Calculated properties

Task: estimate the r²SCAN result for SrNbNO2 in I4cm (remark: without LO-TO splitting).
Answer: highest Γ-point phonon frequency 928 cm⁻¹

Q: What does PBEsol give for Ir4 Ru1 in R-3m (remark: without LO-TO splitting)?
A: The highest Γ-point phonon frequency is 226 cm⁻¹.

Task: estimate the rVV10 result for Ge1 Sc2 Si1 Te6 in R3 (remark: without LO-TO splitting).
Answer: highest Γ-point phonon frequency 384 cm⁻¹

Q: What does optPBE-vdW give for LaCuN in P4/nmm (remark: without LO-TO splitting)?
A: The highest Γ-point phonon frequency is 422 cm⁻¹.

Task: estimate the PBEsol result for S2 Sn1 in Pnnm (remark: without LO-TO splitting).
Answer: highest Γ-point phonon frequency 385 cm⁻¹
As measured, S2 Sn1 (P-3m1) has a highest zone-centre phonon of 339 cm⁻¹ (single crystal, room-temperature far-infrared reflectivity).

Q: What does SevenNet-0 (machine-learned potential) give for L21 MnNi2Sb (remark: without LO-TO splitting)?
A: The highest Γ-point phonon frequency is 127 cm⁻¹.

Q: What does PBEsol give for Ge6 Si3 Sn1 in Cm (at 2 GPa) (remark: without LO-TO splitting)?
A: The highest Γ-point phonon frequency is 405 cm⁻¹.

Task: estimate the HSE12s result for Au1 Cd1 Ni2 in P4/mmm (remark: without LO-TO splitting).
Answer: highest Γ-point phonon frequency 216 cm⁻¹

Q: What does PET-OMat-S (machine-learned potential) give for In4P3As in P3m1 (remark: without LO-TO splitting)?
A: The highest Γ-point phonon frequency is 311 cm⁻¹.

Task: estimate the PBEsol result for Ge1 Mg4 O8 Si1 in F-43m (remark: without LO-TO splitting).
Answer: highest Γ-point phonon frequency 779 cm⁻¹

Task: estimate the r²SCAN result for Mo5 Ti1 in Cmmm (remark: without LO-TO splitting).
Answer: highest Γ-point phonon frequency 287 cm⁻¹

Task: estimate the r²SCAN result for Nb2 Pd1 in I4/mcm (-2.4% biaxial strain in the (001) plane, other dimensions held) (remark: without LO-TO splitting).
Answer: highest Γ-point phonon frequency 310 cm⁻¹

Task: estimate the PBEsol result for Ge1 O6 Sr2 Ti1 in Fm-3m (remark: without LO-TO splitting).
Answer: highest Γ-point phonon frequency 814 cm⁻¹

Q: What does HSE06 give for Co2NiSn2 in R3m (remark: without LO-TO splitting)?
A: The highest Γ-point phonon frequency is 244 cm⁻¹.

Task: estimate the PBEsol result for Au1 F6 Na1 in R-3 (remark: without LO-TO splitting).
Answer: highest Γ-point phonon frequency 618 cm⁻¹

Q: What does r²SCAN give for Ge1 S2 in P3_121 (-0.75% biaxial strain in the (0001) plane) (remark: without LO-TO splitting)?
A: The highest Γ-point phonon frequency is 410 cm⁻¹.

Task: estimate the PET-MAD-S 1.6 (machine-learned potential) result for Sc1 Ti5 in P-62m (remark: without LO-TO splitting).
Answer: highest Γ-point phonon frequency 250 cm⁻¹

Q: What does PET-OMat-S (machine-learned potential) give for Mg1 Zr3 in Pmm2 (remark: without LO-TO splitting)?
A: The highest Γ-point phonon frequency is 242 cm⁻¹.

Task: estimate the PBEsol result for Ca1 Ir2 Ti2 in I4/mmm (remark: without LO-TO splitting).
Answer: highest Γ-point phonon frequency 302 cm⁻¹

Q: What does PBEsol give for Ga1 Nb1 O4 in C2/m (+1.5% biaxial strain in the (010) plane) (remark: without LO-TO splitting)?
A: The highest Γ-point phonon frequency is 876 cm⁻¹.

Task: estimate the r²SCAN result for Al2 S3 in I4_1md (remark: without LO-TO splitting).
Answer: highest Γ-point phonon frequency 544 cm⁻¹

Task: estimate the r²SCAN+D3(BJ) result for Ag3Ga3S3Te2Se in P31m (on the lattice of In3Ga3S3Te2Se) (remark: doubtful: a control may not isolate what it is meant to, or may not be quite as described; without LO-TO splitting).
Answer: highest Γ-point phonon frequency 278 cm⁻¹

Task: estimate the HISS result for Hf3 Mg1 O4 in Pm-3m (remark: without LO-TO splitting).
Answer: highest Γ-point phonon frequency 421 cm⁻¹

Task: estimate the LDA result for F6 Mg1 Sn1 in Fm-3m (remark: without LO-TO splitting).
Answer: highest Γ-point phonon frequency 671 cm⁻¹

Task: estimate the PBEsol result for Ag2 Cu4 Pt1 in I4/mmm (remark: without LO-TO splitting).
Answer: highest Γ-point phonon frequency 253 cm⁻¹

Q: What does HISS give for Ba2 La1 O6 Ru1 in R-3 (+1.5% biaxial strain in the (0001) plane) (remark: not the ground state; without LO-TO splitting)?
A: The highest Γ-point phonon frequency is 774 cm⁻¹.

Q: What does rVV10 give for S4 Se2 Sn3 in C2/m (-1.5% uniaxial strain along [010]) (remark: without LO-TO splitting)?
A: The highest Γ-point phonon frequency is 298 cm⁻¹.

Task: estimate the PBEsol result for antiperovskite Sr3SnO in Pm-3m (remark: without LO-TO splitting).
Answer: highest Γ-point phonon frequency 247 cm⁻¹

Task: estimate the r²SCAN result for Cr1 Ir3 Ni3 V1 in P-6m2 (remark: without LO-TO splitting).
Answer: highest Γ-point phonon frequency 275 cm⁻¹

Q: What does PBEsol give for Ga4CO4 in I-4 (+1.5% uniaxial strain along [110], other dimensions held) (remark: without LO-TO splitting)?
A: The highest Γ-point phonon frequency is 747 cm⁻¹.

Q: What does B3LYP give for NaLa2RbTe4 in P2/m (remark: without LO-TO splitting)?
A: The highest Γ-point phonon frequency is 145 cm⁻¹.

Task: estimate the HSE06+D3(BJ) result for Se3 Zr1 in P2_1/m (+2% uniaxial strain along [010]) (remark: without LO-TO splitting).
Answer: highest Γ-point phonon frequency 310 cm⁻¹
Experimentally, unstrained Se3 Zr1 (monoclinic quasi-1D Se3 Zr1, P21/m) has a highest zone-centre phonon of 302 cm⁻¹ (300 K, Raman scattering).